SevenNet-0 (machine-learned potential) predicts that Cu2NF in P-4m2, no. 115 has a volume per atom of 11.9 Å³/atom. DFT-PBEsol predicts that PbSnTe2 in R-3m (remark: doubtful: the gap is so narrow that the bands may be inverted) has an effective mass of electrons of 0.11 m_e. DFT-PBEsol predicts that PtZnOSe in R3m, no. 160 has a volume per atom of 14.8 Å³/atom. PBE+D3(BJ) predicts that NbMo3Se8 in Pmm2 (-3% uniaxial strain along [001]) has a volume per atom of 19.6 Å³/atom. PBE0 gives MgAl2S2Se2 in I4_1md, no. 109 ((001) biaxial strain, ε = +3.6%) a calculated Eg of 2.96 eV. PBE+U gives Na2CoVF7 in C2/m a volume per atom of 13.4 Å³/atom. As measured, Na2CoVF7 (C2/c) has a volume of 12.95 Å³/atom (diffraction). DFT-PBE gives YCd4PO4 in P4/mmm, no. 123 ((001) biaxial strain, ε = +0.8%) a calculated Eg of 0.00 eV. vdW-DF-C09 gives WTi2ReS8 in P-6m2, no. 187 a net magnetic moment μ of 0.03 μB/atom.